Calculated properties

non-SCC DFTB (tight binding) run on BN (space group F-43m), +2% biaxial strain in the (111) plane finished: harmonic average of the effective mass of holes over crystal directions = 0.631 m₀, E_strained − E_unstrained = 10.69 meV/atom, average in-plane normal stress (+ tensile, − compressive) = 12.78 GPa
DFT (PBEsol) run on B1 cadmium monoxide, at 6 GPa finished: computed energy band gap = 0.00 eV; vs measured: CdO (Fm-3m) at ambient pressure: optical gap = 2.3 eV (direct)
DFT (PBEsol) run on Ge1 Sn2 (space group Fm-3m) finished: softest optical mode frequency at q = 0 (negative if unstable) = 90.86 cm⁻¹
DFT (PBEsol) run on Al1 Ir2 Nb1 (space group P4/mmm) finished: Debye characteristic temperature from elastic data = 422.1 K
PET-OMAD-S (machine-learned potential) run on Co2 Hf1 Si2 (space group I4/mmm) finished: K0 = 189 GPa
GLLB-SC run on antifluorite dilithium sulfide (space group Fm-3m), +3% biaxial strain in the (110) plane finished: computed energy band gap = 5.86 eV
HSE06@PBE run on Hg1 O2 Sr1 (space group R-3m), on the lattice of BaHgO2 finished: computed direct gap Eg,dir = 4.302 eV
PBE+D3(BJ) run on alpha-aluminium, +0.5% biaxial strain in the (110) plane finished: mean density of states in a window of roughly ±0.2 eV centred on EF = 0.397 states/eV per atom, Fermi velocity averaged over the Fermi surface = 14.32 10⁵ m/s, orientationally averaged unscreened plasma frequency = 12.39 eV, ⟨ρλ⟩ (orientational average) = 5.053 10⁻¹⁶ Ω m²; vs measured: unstrained Al (Fm-3m): plasma energy = 15.3 eV (Drude fit to optical data), product of resistivity and mean free path = 7.6 10⁻¹⁶ Ω m² (single crystal, by Fuchs' model, residual resistivity against thickness)
PET-OMAD-S (machine-learned potential) run on Au1 Li3 (space group Fm-3m), -1.5% uniaxial strain along [001] finished: E_strained − E_unstrained = 0.077 meV/atom, axial stress under uniaxial loading (tensile positive) = -0.129 GPa
DFT (PBEsol) run on beta-sodium azide, +1% uniaxial strain along [11-20] finished: softest optical mode frequency at q = 0 (negative if unstable) = 123.3 cm⁻¹
rSCAN run on wurtzite boron monophosphide, -3.6% biaxial strain in the (11-20) plane finished: E_strained − E_unstrained = 47.59 meV/atom, average in-plane normal stress (+ tensile, − compressive) = -19.27 GPa
DFT (PBEsol) run on indium metal (In) (space group I4/mmm), +3% uniaxial strain along [100] finished: mass density = 7.424 g/cm3, mean nearest-neighbor separation = 3.272 Å, mean ε_trans = -1.303 %; vs measured: unstrained In (face-centred tetragonal, I4/mmm): density = 7.31 g/cm³ (293 K)
DFT (PBEsol) run on bcc elemental sodium finished: dimensionless electron–phonon coupling λel-ph = 0.182, mean free path of electrons at 300 K = 38.88 nm; vs measured: electron–phonon coupling constant = 0.16 (recommended thermodynamic lambda)
DFT (PBEsol) run on hexagonal nickel sulphide, at 10 GPa finished: basal-plane ρλ = 13.99 10⁻¹⁶ Ω m², out-of-plane (c-axis) ρλ product = 7.028 10⁻¹⁶ Ω m²
r2SCAN meta-GGA run on bcc columbium, at 6 GPa finished: mean density of states in a window of roughly ±0.2 eV centred on EF = 1.432 states/eV per atom, Fermi velocity averaged over the Fermi surface = 5.947 10⁵ m/s
PET-OMat-S (machine-learned potential) run on hcp Y (space group P63/mmc), +1.5% biaxial strain in the (0001) plane, other dimensions held finished: E_strained − E_unstrained = 3.658 meV/atom, average in-plane normal stress (+ tensile, − compressive) = 1.182 GPa